Simulation summary

When orthorhombic Na₃CuFeO₄ in No. 20 is calculated with r2SCAN, the volume is 12.7 Å³/atom. When B2 CaTe is calculated with r2SCAN+rVV10, the volume is 29.6 Å³/atom. When CaTe (Fm-3m) is measured, the volume is 31.93 Å³/atom (diffraction). We ran r2SCAN+rVV10 on Mn2CrHf2N5 in R3m and found that its volume is 11.5 Å³/atom. When rhombohedral U₄CPS₂ in No. 166 is calculated with r2SCAN, the volume is 20.6 Å³/atom. We ran r2SCAN+U on La2NiVO6 in P21/c and found that its volume is 12.0 Å³/atom. We ran r2SCAN on triclinic (H₃O)Li₂(HSO₄)(SO₄)·H₂O in No. 1 and found that its volume is 9.0 Å³/atom. We ran PBE on NaBrO3 in P213 and found that its volume is 15.9 Å³/atom. In the lab, it shows a volume of 15.09 Å³/atom (diffraction). We ran r2SCAN0 on rhombohedral Rb₃YCl₆ in No. 148 and found that its volume is 35.3 Å³/atom. We ran PBE on Sr3V2O8 in R-3m and found that its volume is 14.5 Å³/atom. In the lab, it shows a volume of 14.10 Å³/atom (diffraction). When orthorhombic SrCeSc₂O₆ in No. 26 is calculated with r2SCAN, the volume is 12.9 Å³/atom. When cubic RaLu₂O₄ in No. 227 is calculated with r2SCAN+rVV10, the volume is 17.1 Å³/atom. We ran r2SCAN+rVV10 on orthorhombic Na₂BeGe₃ in No. 59 and found that its volume is 21.2 Å³/atom. We ran r2SCAN on orthorhombic K₃Cu₂O₄ in No. 63 and found that its volume is 16.4 Å³/atom. We ran r2SCAN+D4 on monoclinic GeBr₂Cl in No. 12 and found that its volume is 34.0 Å³/atom. When Cs2AgAuBr6 in I4/mmm is calculated with r2SCAN+rVV10, the volume is 32.8 Å³/atom. We ran r2SCAN on orthorhombic BiMnS₂Cl in No. 62 and found that its volume is 24.0 Å³/atom. Experiment gives it a volume of 22.68 Å³/atom (diffraction). When Fe2OF4·2H2O in Cmce is calculated with r2SCAN+U, the volume is 9.8 Å³/atom. We ran r2SCAN+U on monoclinic Cs₂K₂Ti₃F₁₂ in No. 12 and found that its volume is 15.8 Å³/atom. When rhombohedral GeAs in No. 160 is calculated with r2SCAN+D4, the volume is 24.3 Å³/atom. We ran r2SCAN on hexagonal BaCd₂P₂ in No. 194 and found that its volume is 25.7 Å³/atom. When orthorhombic S₂Br₂ in No. 41 is calculated with r2SCAN+D4, the volume is 31.3 Å³/atom. In the lab, it shows a volume of 30.02 Å³/atom (diffraction). When orthorhombic CuCrSnS₄ in No. 74 is calculated with PBE, the volume is 19.2 Å³/atom. When NaCrSe2 in R-3m is calculated with r2SCAN+rVV10, the volume is 20.4 Å³/atom. When it is measured, the volume is 20.34 Å³/atom (4 K, diffraction). When monoclinic Li₂HfI₆ in No. 5 is calculated with r2SCAN+rVV10, the volume is 34.4 Å³/atom. When monoclinic NaFe₂O₂N in No. 8 is calculated with r2SCAN, the volume is 12.7 Å³/atom. When trigonal Li₃ScF₆ in No. 165 is calculated with PBE0, the volume is 10.7 Å³/atom. We ran r2SCAN on rhombohedral Ra₂MgTeO₆ in No. 166 and found that its volume is 14.7 Å³/atom. When NaO in Cmce is calculated with PBE, the volume is 13.5 Å³/atom. In the lab, NaO (P-62m) shows a volume of 12.40 Å³/atom (diffraction). We ran PBE on monoclinic CoWOF₆ in No. 8 and found that its volume is 15.5 Å³/atom. When cubic PtSnSb in No. 198 is calculated with r2SCAN, the volume is 23.2 Å³/atom. We ran r2SCAN on cubic LiPtGa₂ in No. 225 and found that its volume is 14.2 Å³/atom. In the lab, it shows a volume of 13.87 Å³/atom (diffraction). We ran r2SCAN+rVV10 on orthorhombic NiTa₂Se₂S₃ in No. 63 and found that its volume is 20.7 Å³/atom.